Calculated properties

DFT-r2SCAN run on NaS2 (space group I-42d) finished: electronic permittivity = 4.24, ionic permittivity = 3.98, refractive index = 2.06, birefringence = 0.211, reflectance below the gap = 0.120, electronic polarisability = 8.40 Å³ per formula unit
DFT-r2SCAN run on bridgmanite (MgSiO3) finished: electronic permittivity = 3.18, ionic permittivity = 13.2, refractive index = 1.78, birefringence = 0.005, reflectance below the gap = 0.079, electronic polarisability = 4.09 Å³ per formula unit; vs measured: refractive index 1.738 (orthorhombic perovskite, single crystal, at 589 nm, greatest principal value); MgSiO3 (Pbca): electronic permittivity 2.66 (along c, 60 K, polarised infrared reflectance); MgSiO3 (enstatite, Pbca): size of the birefringence 0.01 (at 589 nm)